DFT results

## W5Mo3 (#6)
DFT-HSE06 results
density of states within about 0.2 eV of the Fermi level: 0.299 states/eV per atom

## full-Heusler ScCo2Sn, under an applied pressure of 15 GPa
DFT-r2SCAN results
lattice constant a: 6.003 Å
density: 8.646 g/cm³
mean distance to the nearest neighbour: 2.599 Å
shortest distance from Sc to its first shell of neighbours: 2.599 Å
longest distance from Sc to its first shell of neighbours: 2.599 Å
change in volume: -8.300 %
lab value: ScCo2Sn (Fm-3m) at ambient pressure: a = 6.188 Å (diffraction)

## MgZrO3 (R3c)
r2SCANh results
theoretical band gap: 6.28 eV

## wolframite-type GaTaO4
DFT-PBEsol results
theoretical band gap: 3.51 eV
lab value: band gap 4.61 eV (powder, diffuse reflectance)

## Pb2Cd2S3Te (Pm), +1.5% uniaxial strain along [010]
DFT (LDA) results
theoretical smallest direct gap: 1.107 eV

## MgY2ZrN4 (I-42m), on the lattice of MgIn2ZrN4
DFT-PBEsol results
lowest optical phonon at the zone centre (negative if imaginary): 170.0 cm⁻¹
mean electronic relative permittivity: 6.741
long-wavelength refractive index (mean over directions): 2.596
birefringence (extraordinary less ordinary index): 0.064

## CsZnAs (P4/nmm)
DFT-r2SCAN results
energy of formation: -0.52 eV/atom

## K2NaLiTe2 (P-4m2)
DFT-PBEsol results
energy of formation: -1.00 eV/atom

## RbAlSiO4 (I-4)
DFT-r2SCAN results
theoretical smallest direct gap: 5.141 eV

## K2HfWO6 (#225)
MS-B86bl results
remark: doubtful
mean electron mass: 0.48 m_e

## 2H-WTe2 (P63/mmc), +2.4% biaxial strain in the (0001) plane
r2SCAN+rVV10 results
strain normal to the (0001) plane: -1.179 %

## WPt2 (#139)
DFT-HSE06 results
energy of formation: -0.27 eV/atom